Within PET-OMAD-S (machine-learned potential), Pb3S2Se in P-3m1, No. 164 is found to have a V/N of 26.6 Å³ per atom.
Pb2S3Sn in P2_1/m, No. 11 was studied in PBEsol, where its V/N equals 25.0 Å³ per atom.
Cs2SnTe4Zn2 in C2/m, No. 12 was studied in HISS, where its V/N equals 36.2 Å³ per atom.
Within r2SCAN+SOC, GeSc2Zn3 in R-3m, No. 166 is found to have a V/N of 16.7 Å³ per atom.
Within MS-PBEl, Pd3Si2 in P-3m1 is found to have a V/N of 14.9 Å³ per atom.
Within PBEsol, Cr5N2NiPt2 in I4/mmm, No. 139 (remark: doubtful) is found to have a V/N of 11.0 Å³ per atom.
Within r2SCAN, Y2ZrN3 in P-3m1 (at 16 GPa) is found to have a V/N of 12.7 Å³ per atom.
Experimentally, unstrained WO3 (P4/ncc) has a volume of 13.74 Å³/atom (diffraction). Within r2SCAN, tetragonal tungsten trioxide in P4/ncc, No. 130 (biaxially strained by -1% in the (001) plane) is found to have a V/N of 13.3 Å³ per atom.
Pd3Pt2 in I4/mmm, No. 139 (biaxially strained by +0.5% in the (110) plane) was studied in EAM (force field), where its V/N equals 14.8 Å³ per atom.
Within PET-MAD-S 1.6+D3(BJ) (machine-learned potential), In3GaAl2As6 in P3m1 is found to have a V/N of 25.2 Å³ per atom.
Within r2SCAN+SOC, AsBiLa3Sb in C2/c, No. 15 is found to have a V/N of 33.9 Å³ per atom.
Within PBEsol, Hf2N4NbTi in P3m1, No. 156 is found to have a V/N of 10.7 Å³ per atom.
PtS3SeV in P3m1, No. 156 was studied in rVV10, where its V/N equals 19.8 Å³ per atom.
Experimentally, NiSe2 (Pa-3) has a volume of 17.65 Å³/atom (diffraction). NiSe2 in P-3m1 was studied in rVV10, where its V/N equals 19.0 Å³ per atom.
CSi5 in I-4m2, No. 119 was studied in GFN1-xTB (tight binding), where its V/N equals 17.9 Å³ per atom.
Within PBEsol, BaO2Sr in P4/mmm, No. 123 is found to have a V/N of 18.9 Å³ per atom.
As measured, PbTe (Fm-3m) has a volume of 33.36 Å³/atom (120 K, diffraction). altaite (lead telluride) was studied in optB88-vdW, where its V/N equals 36.3 Å³ per atom.
Within PBEsol, B2GaInN4 in I-42m, No. 121 is found to have a V/N of 9.1 Å³ per atom.
Mn4InAl in Cmmm was studied in r2SCAN+rVV10, where its V/N equals 12.5 Å³ per atom.
Al2AsP in P3m1, No. 156 (pressurized to 2 GPa) was studied in PET-MAD-S 1.6 (machine-learned potential), where its V/N equals 21.2 Å³ per atom.
When unstrained MgTe (P63mc) is measured, the volume is 32.42 Å³/atom (diffraction). Within r2SCAN+rVV10, magnesium telluride in R-3m, No. 166 (+2% uniaxial strain parallel to [11-20]) is found to have a V/N of 33.3 Å³ per atom.
Within PET-OMat-S (machine-learned potential), Mg5O6Zn in R32, No. 155 (biaxially strained by -0.5% in the (0001) plane) is found to have a V/N of 11.4 Å³ per atom.
Within optB88-vdW, Cu2In2STe3 in C2 is found to have a V/N of 29.3 Å³ per atom.
Within MACE-MPA-0 (machine-learned potential), NiMnCr4Se8 in F-43m is found to have a V/N of 20.5 Å³ per atom.